Simulation summary

Q: What does HSE give for SrSn$_2$Se$_4$ [Fdd2] (remark: it relaxed far from the starting structure)?
A: The calculated least direct gap is 2.08 eV.

Q: What does HSEsol give for SbSeI (antimony selenoiodide) [Pnma] (remark: the highest polar mode's)?
A: The TO phonon at Γ is 227 cm⁻¹.

Task: estimate the G0W0@PBE result for CaWO4 [I41/a] (on the r2SCAN structure).
Answer: calculated band gap 6.3 eV

Q: What does mTASK give for Mn$_3$Ta$_2$O$_8$ [I4$_1$/a] (r2SCAN+U relaxed structure)?
A: The calculated least direct gap is 3.34 eV.

Task: estimate the PBE+D3 result for calcite-type iron borate [R-3c] (remark: D3 may have made this false).
Answer: formation energy -1.8 eV per atom

Q: What does LDA give for CsVO$_3$ (cesium metavanadate) [Pbcm]?
A: The volume is 18 Å³ per atom.
When it is measured, the volume is 19.11 Å³/atom (diffraction).

Task: estimate the revPBE result for AlB2-type yttrium diboride.
Answer: formation energy -0.6 eV per atom

Task: estimate the HSE result for filled skutterudite LaRu$_4$P$_{12}$.
Answer: isotropic shear modulus 115 GPa, isotropic Young's modulus 286 GPa, isotropic Poisson's ratio 0.243, elastic constant C11 332 GPa, elastic constant C12 112 GPa and elastic constant C13 112 GPa

Task: estimate the r2SCAN+U result for M-type hexaferrite BaFe$_{12}$O$_{19}$.
Answer: net magnetic moment 0.6 μB per atom
Experiment gives it a saturation moment per atom of 0.625 μB (M-type hexaferrite, magnetoplumbite).

Task: estimate the GGA-PBE result for dysprosium gallium garnet (Dy$_3$Ga$_5$O$_{12}$).
Answer: static dielectric constant 14
When Dy3Ga5O12 (Ia-3d) is measured, the static permittivity is 12.15 (ceramic, at 14.6 GHz).

Q: What does PBE+D3 give for BaNd2ZnO5 [I4/mcm]?
A: The formation energy is -2.8 eV per atom.

Q: What does G0W0@HSE06 give for CoBr2 [P-3m1] (on the r2SCAN+U+rVV10 structure)?
A: The calculated band gap is 4.9 eV.
In the lab, CoBr2 (P-3m1) shows a band gap of 3.0 eV (film, 1 layer, scanning tunnelling spectroscopy).